{"formula": "In3Al2GaP3As3", "sg": "Cm", "xc": "HSE06@PBE", "calculated lowest direct bandgap [eV]": 1.759}
{"formula": "MgSnSb2", "sg": "Ima2", "xc": "MACE-MPA-0 (machine-learned potential)", "remark": "without LO-TO splitting", "highest phonon wavenumber at q = 0 (without LO–TO splitting) [1/cm]": 217}
{"formula": "Sc2InAlN4", "sg": "C2/m", "xc": "LDA", "mean atomic volume [Å3/atom]": 10.6}
{"formula": "KLaHfSnO6", "sg": "P4mm", "case": "+3.6% biaxial strain in (001), no Poisson relaxation", "xc": "MACE-MPA-0 (machine-learned potential)", "total energy per atom referenced to zero strain [meV/atom]": 36.18, "avg. in-plane stress (+ = tension) [GPa]": 10.54}
{"formula": "PdPtNi6", "sg": "P4/mmm", "xc": "PBEsol", "mass density [g/cc]": 11.69, "mean NN distance [Å]": 2.541, "cell parameter a [Å]": 3.594, "unit-cell edge length c [Å]": 7.188, "average Pd-site bond length (12 nearest neighbors) [Å]": 2.542}
{"formula": "Ca2SeTe", "sg": "P-6m2", "xc": "LDA", "calculated E_gap [eV]": 1.49}
{"formula": "In2SeS", "case": "nanosheet", "xc": "HSE06@PBE", "remark": "doubtful", "IP [eV]": 6.73}
{"formula": "MnP-type platinum monogermanide", "xc": "PBE", "mean atomic volume [Å3/atom]": 16.8, "experimental value": "volume = 16.08 Å³/atom (diffraction)"}